Computed values

## HfTiW₂O₁₀ (space group Pmm2)
GGA-PBEsol results
volume: 12.4 Å³/atom

## RuPtGeSi (space group P2₁), biaxial ε∥ = +3%, (010) plane
PET-OMat-S (machine-learned potential) results
volume: 14.7 Å³/atom

## TiO₂ (space group Pnma), biaxial ε∥ = +2%, (010) plane
GGA-PBE results
volume: 17.4 Å³/atom
experiment: unstrained TiO2 (P42/mnm): volume = 10.41 Å³/atom (diffraction)

## Li₂CdGe (space group Fm-3m)
r²SCAN results
volume: 16.3 Å³/atom

## AlB5As6 (space group Amm2)
DFT-LDA results
volume: 18.5 Å³/atom

## wurtzite ZnS, biaxial ε∥ = +1%, (10-10) plane
PET-OMat-S (machine-learned potential) results
volume: 20.5 Å³/atom
experiment: unstrained ZnS (P63mc): volume = 19.81 Å³/atom (diffraction)

## SiGe (space group P-3m1), -3% uniaxial strain along [0001]
DFT-LDA results
volume: 20.1 Å³/atom

## Ag₆ZnSn (space group Pmm2), biaxial ε∥ = -2.4%, (100) plane
PET-OMAD-S (machine-learned potential) results
volume: 16.6 Å³/atom